First-principles data

According to HSE06+D3, wulfenite (PbMoO₄) (remark: D3 may have made this false) has a mean atomic volume of 14.6 Å³/atom. Experimentally, it has a volume of 14.88 Å³/atom (diffraction).